With LAK, we obtain for 1T-zirconium disulphide a formation energy of -1.79 eV/atom. As measured, it has a formation enthalpy of -577.4 kJ/mol (hexagonal, 298 K). With GGA-PBEsol, we obtain for monoclinic bismuth sesquioxide a formation energy of -1.25 eV/atom. Experiment gives Bi2O3 (P21/c) a formation enthalpy of -137.1 kcal/mol (291 K). Calculations on RbPSe6 (Pca21) with HSE yield a formation energy of -0.40 eV/atom. With GGA-PBE, we obtain for Mg2Cu (Fddd) a formation energy of -0.11 eV/atom. In experiments on Mg2Cu (Fddd), the formation enthalpy is -28.8 kJ/mol (298 K). Calculations on KBiSe2 (R-3m) with r2SCAN+rVV10, corrected for spin-orbit coupling yield a formation energy of -0.85 eV/atom. Calculations on B2 ScIr (Pm-3m) with PET-OMATPES (a learned potential that was trained on r2SCAN), at its own relaxed structure and not DFT's yield a formation energy of -1.15 eV/atom. Experimentally, it has a formation enthalpy of -180 kJ/mol (give or take 0.031, by direct synthesis calorimetry). With optB88-vdW, we obtain for CaC2 (I4/mmm) a formation energy of -0.17 eV/atom. In experiments on CaC2 (I4/mmm), the formation enthalpy is -62.7 kJ/mol (298 K). With GGA-PBE, we obtain for cobalt monoboride (Pnma) a formation energy of -0.40 eV/atom. Calculations on La3Te4 (I-43d) with r2SCANh yield a formation energy of -1.92 eV/atom. Calculations on monoclinic bismuth manganese trioxide (C2/c) with r2SCAN+D3 yield a formation energy of -1.72 eV/atom. With r²SCAN, we obtain for K2ZnSn2Se6 (P4/ncc) a formation energy of -0.87 eV/atom. With GGA-PBE, we obtain for CuCd(SeO3)2 (P21/c) a formation energy of -0.83 eV/atom. Calculations on argyrodite Ag8GeS6 with LAK yield a formation energy of -0.32 eV/atom. Experimentally, Ag8GeS6 (Pna21) has a formation enthalpy of -287.9 kJ/mol (powder, 298 K, EMF with Ag4RbI5 solid electrolyte). With PBE+D3, we obtain for Sr3Cr2O8 (R-3m) a formation energy of -2.57 eV/atom. With r²SCAN, we obtain for PrNi (Cmcm) a formation energy of -0.23 eV/atom. Experimentally, it has a formation enthalpy of -56.2 kJ/mol (by direct synthesis calorimetry). Calculations on bismuthyl iodate (Pca21) with SCAN yield a formation energy of -0.77 eV/atom. With rVV10, we obtain for ilmenite magnesium titanium trioxide a formation energy of -3.18 eV/atom. Experimentally, it has a formation enthalpy of -1572 kJ/mol (powder, 298 K, quoted from thermochemical tables). With vdW-DF2, we obtain for Tl3CuNb2Se12 (P21/c) a formation energy of -0.47 eV/atom. Calculations on LaCu2 (P6/mmm) with vdW-DF3-opt2 yield a formation energy of -0.24 eV/atom. With HSE, we obtain for Na2Ga2GeS6 (Fdd2) a formation energy of -0.92 eV/atom. Calculations on marcasite-type RuP2 (Pnnm) with HSE yield a formation energy of -0.83 eV/atom. Calculations on aluminum chloride oxide (Pmmn) with RPBE (remark: it relaxed far from the starting structure) yield a formation energy of -2.21 eV/atom. When it is measured, the formation enthalpy is -794.8 kJ/mol (powder, 298 K, solution calorimetry). Calculations on scheelite zirconium orthogermanate with RPBE yield a formation energy of -2.31 eV/atom. With SCAN, we obtain for MnPd (Pm-3m) a formation energy of -0.53 eV/atom.